DFT results

Crystal	Space group	System	Functional	Remark	Result	experiment
orthorhombic digallium pentatelluride	Cmc21, No. 36	ultrathin sheet, layer count 2	r2SCAN+D3(BJ)	-	electron effective mass 0.23 m₀	-
orthorhombic PbSr2	Pnma, No. 62	(001)-oriented surface, 10.1 Å thick	r2SCAN	-	CBM depth below vacuum 2.44 eV	-
monoclinic zirconium tritelluride	P21/m, No. 11	-	r2SCAN+D3(BJ)	-	density of states within about 0.4 eV of the Fermi energy 0.270 states/eV per atom	-
monoclinic GaB2As3	Cm, No. 8	-	SCAN	-	calculated bandgap 0.74 eV	-
monoclinic Ga2CoMg	P21/c, No. 14	(010)-oriented surface, 10.7 Å thick	PBEsol	-	WF 4.56 eV	-
tetragonal HgCuAgSiSe4	I-4, No. 82	Ga-for-Hg substitution (Ga(Hg)), 1-in-4 replacement	PBEsol	-	substitution energy E_sub -0.07 eV	-
L12 Pt3Ti	-	Mo-for-Pt substitution (Mo(Pt)), 1-in-24 replacement	r2SCAN+SOC	doubtful	density of states within about 0.4 eV of the Fermi energy 0.480 states/eV per atom	-
rhombohedral Ir3S8	R-3, No. 148	Cl-for-S substitution (Cl(S)) (4-fold site), 1-in-24 replacement	r2SCAN+SOC	-	density of states within about 0.4 eV of the Fermi energy 0.144 states/eV per atom	-
K2Li2HfSe4	C2/m	-	r2SCAN+rVV10+SOC	doubtful	electron effective mass 0.48 m₀	-
zinc orthosilicate phase II	-	Pd-for-Zn substitution (Pd(Zn)), 1-in-12 replacement	LDA	doubtful	calculated widest band gap in the vicinity of the Fermi level 0.716 eV	undoped Zn2SiO4 (willemite, R-3): band gap 5.4 eV
NbRhCoGa	I-4m2	-	HISS	-	density of states within about 0.4 eV of the Fermi energy 0.108 states/eV per atom; polycrystalline shear modulus in the Voigt-Reuss-Hill approximation 108.9 GPa; Hill-averaged Young's modulus 283.2 GPa; elastic stiffness constant C11 319.3 GPa; elastic stiffness constant C12 184.5 GPa; elastic stiffness constant C13 185.2 GPa	-
monoclinic Zn2Mg2STe3	Pm, No. 6	-	HSE06	-	calculated widest band gap in the vicinity of the Fermi level 2.343 eV; calculated HOMO-LUMO energy gap ΔEHL 2.343 eV	-
tetragonal ZnLa8	I4/mmm, No. 139	(110)-oriented surface, 15.1 Å thick	PBEsol	-	surface energy γ 0.82 J/m2	-
Mn2PbBr6	-	Cl-for-Br substitution (Cl(Br)) (next to 3 Mn) in a sheet, 1-in-18 replacement	BEEF-vdW	-	total spin moment per cell 30 Bohr magnetons; largest atomic spin magnetic moment 4.470 Bohr magnetons	-
tetragonal CrPdO4	I41md, No. 109	(110)-oriented surface, 8.9 Å thick	r2SCAN+rVV10	doubtful: it includes the strain energy of another functional's geometry	surface energy γ 1.21 J/m2	-
orthorhombic CrCaO3	Pnma, No. 62	-	optPBE-vdW	not the ground state	density of states within about 0.4 eV of the Fermi energy 0.528 states/eV per atom; degree of spin polarisation around EF 95.99 %; largest atomic spin magnetic moment 1.883 Bohr magnetons	ordered moment 1.38 μB (orthorhombic GdFeO3-type perovskite, powder, for Cr, 1.8 K, zero-field muon spin rotation)
MoRu4Al3	I4/mmm	Ir substituting for Ru, 1 in 16	PBEsol	-	substitution energy E_sub -0.55 eV	-
orthorhombic AlY4S3	Cmmm, No. 65	neutral native Y interstitial (Y(i)), supercell size: 32 atoms	LDA	-	density of states within about 0.4 eV of the Fermi energy 0.442 states/eV per atom	-
GaMn3	-	(10-10) surface slab, ~9 Å thick	HSE06	not the ground state	magnetic moment per atom 2.69 Bohr magnetons per atom	-
InGeBr3	R-3	(10-10) surface, 8.4 Å film	optB88-vdW	-	E_vac − E_VBM 5.80 eV	-
Rh3Sn	Pm-3m	(111) surface, 6.8 Å film	SCAN+rVV10	-	WF 4.68 eV	-
monoclinic Na2HOBr	P21/m, No. 11	(010)-oriented surface, 7.4 Å thick	r2SCAN	-	CBM depth below vacuum 1.66 eV	-
monoclinic VHf3S8	P2/m, No. 10	Nb-for-Hf substitution (Nb(Hf)) (site 1 of 3), 1-in-6 replacement	PET-OMat-S (machine-learned potential)	doubtful: it includes the strain energy of another functional's geometry	substitution energy E_sub 1.96 eV	-
rhombohedral Cr9Mo4	R-3m, No. 166	-	PET-OMat-S (machine-learned potential)	-	cell volume per atom 13.0 Å^3/atom	-